DFT results

| Formula | Symmetry | Case | lab value | Theory | Remark | Result |
|---|---|---|---|---|---|---|
| V5Sn | Cmmm | (100) surface, 6.5 Å film | - | v2-sregTM | - | workfunction 4.90 eV |
| Mg2YGe2 | I4/mmm | - | - | HISS | - | mean density of states in a window of roughly ±0.4 eV centred on EF 0.347 states/eV per atom |
| GeF2 | P212121, orthorhombic | point defect Bi_Ge, 1 in every 8 substituted | - | rVV10 | - | computed largest spacing between adjacent energy levels near the Fermi level 2.361 eV; computed E_gap (HOMO-LUMO) 0.423 eV |
| ReO3 | P6/mmm, hexagonal | (10-10) face, film thickness 6.2 Å | - | HSE06 | - | mean density of states in a window of roughly ±0.2 eV centred on EF 0.167 states/eV per atom |
| YZnIn2 | P4/mmm, tetragonal | - | - | HSE12 | - | mean density of states in a window of roughly ±0.4 eV centred on EF 0.269 states/eV per atom |
| PtSi4P4 | P1 | B substituting for Si (site 4 of 4), 1 in 16 | - | HSE06 | - | computed largest spacing between adjacent energy levels near the Fermi level 0.357 eV; computed E_gap (HOMO-LUMO) 0.000 eV |
| Sc4In2AlN7 | Cm, monoclinic | neutral point defect Vac_In (site 2 of 2), cell size N_atoms = 42 | - | optPBE-vdW | doubtful: the moment doesn't fit the electron count, so bands are partly filled on this k-mesh | net spin magnetisation per cell 1.853 Bohr magnetons; maximum atom-resolved spin moment 0.268 Bohr magnetons |
| WMoS2Se2 | P-6m2, hexagonal | - | WMoS2Se2 (alloy, P63/mmc): optical gap 1.74 eV (nanostructure, UV-Vis absorbance) | GLLB-SC | - | computed largest spacing between adjacent energy levels near the Fermi level 0.740 eV; computed E_gap (HOMO-LUMO) 0.740 eV |
| Hf4SeSTe6 | P3m1, trigonal | - | - | r²SCAN+D3(BJ) | - | computed band gap 0.00 eV |
| M-GdTaO4 | - | point defect N_O (3-fold site), 1 in every 16 substituted | - | PBEsol | - | substitution energy 5.44 eV |
| La3IrO7 | Cmcm, orthorhombic | - | - | PBEsol | - | formation energy -2.68 eV per atom |
| Be2SnSiSb3As | P1, triclinic | - | - | HSE06 | - | volume 24.6 Å³ per atom |
| Y2CoNiB2N2 | P-4m2, tetragonal | neutral point defect B_N, cell size N_atoms = 32 | - | r2SCAN | - | mean density of states in a window of roughly ±0.4 eV centred on EF 0.268 states/eV per atom |
| Cd3Hg2Se2Te3 | Cm | - | - | PET-MAD-S 1.6 (machine-learned potential) | - | volume 32.8 Å³ per atom |
| PuTe2 | P4/nmm, tetragonal | - | - | PET-OMat-S (machine-learned potential) | - | formation energy -0.99 eV per atom |
| MgZrO3 | R-3, rhombohedral | (11-20) face, film thickness 10.7 Å | - | MACE-MPA-0 (machine-learned potential) | - | surface formation energy 1.30 J m⁻² |